First-principles data

SrSnP [P4/nmm, No. 129] was studied in DFT-PBEsol, where its average DOS within approximately ±0.2 eV of the Fermi level equals 0.266 states/eV per atom.
Within PBE+D3(BJ), BaZn [Pm-3m, No. 221] is found to have an average DOS within approximately ±0.2 eV of the Fermi level of 0.741 states/eV per atom and a mean Fermi speed of 6.243 10⁵ m/s.
Within DFT-PBEsol, ZrOs [Pm-3m] is found to have an average DOS within approximately ±0.2 eV of the Fermi level of 0.240 states/eV per atom, a Voigt–Reuss–Hill shear modulus of 105.3 GPa, a Young's modulus E in the Hill approximation of 273.2 GPa, an elastic stiffness c11 of 386.8 GPa, an elastic stiffness c12 of 144.3 GPa and an elastic stiffness c44 of 95.76 GPa.
In [I4/mmm, No. 139] (+1% strain applied along the [100] axis) was studied in DFT-PBEsol, where its average DOS within approximately ±0.2 eV of the Fermi level equals 0.444 states/eV per atom, its mean Fermi speed equals 15.06 10⁵ m/s, its isotropically averaged Drude plasma energy equals 10.78 eV, its bulk resistivity × MFP, directional mean equals 6.880 10⁻¹⁶ Ω m² and its tension-positive uniaxial stress equals -0.022 GPa. In the lab, unstrained In (I4/mmm) shows a plasma energy of 10.9 eV (unrestricted Drude plus two-Lorentz fit).
TiP-type ZrAs [P63/mmc] (+2.4% biaxial strain in the (0001) plane) was studied in DFT-r2SCAN, where its average DOS within approximately ±0.2 eV of the Fermi level equals 0.356 states/eV per atom, its E_strain equals 13.60 meV per atom and its ⟨σ∥⟩ (tension positive) equals 4.315 GPa.
AlB2-type NbB2 [P6/mmm, No. 191] was studied in PBE+SOC, where its average DOS within approximately ±0.2 eV of the Fermi level equals 0.343 states/eV per atom and its mean Fermi speed equals 8.172 10⁵ m/s.
Ge was studied in GFN1-xTB (tight binding), where its average DOS within approximately ±0.2 eV of the Fermi level equals 0.022 states/eV per atom.
Be [P63/mmc, No. 194] (P = 10 GPa) was studied in DFT (LDA), where its average DOS within approximately ±0.2 eV of the Fermi level equals 0.056 states/eV per atom, its isotropically averaged Drude plasma energy equals 5.753 eV, its in-plane Drude plasma frequency equals 6.162 eV, its c-axis Drude plasma frequency equals 4.830 eV, its bulk resistivity × MFP, directional mean equals 18.91 10⁻¹⁶ Ω m² and its ab-plane ρ × λ equals 16.82 10⁻¹⁶ Ω m².